1. Cd₄BeSe₃Te₂ (space group Imm2): DFT (r2SCAN) E_f -0.63 eV per atom
2. Mg₂LaSi₂ (space group P3̄m1): DFT (r2SCAN) DOS near E_F (about ±0.2 eV) 0.566 states/eV per atom, Hill shear modulus 29.54 GPa, Young's modulus E in the Hill approximation 75.99 GPa, elastic constant C11 97.86 GPa, elastic constant C12 42.37 GPa, elastic constant C13 40.78 GPa
3. CCl₃F₃Si (space group C2/m), under 1 GPa pressure: rVV10 cell volume per atom 18.8 Å3/atom [experiment: CCl3F3Si (C2/m) at ambient pressure: volume = 21.24 Å³/atom (diffraction)]
4. BaOsF6 (space group R-3m), at 2.5 GPa: r²SCAN+D3(BJ)-ATM net spin moment 0.25 μ_B/atom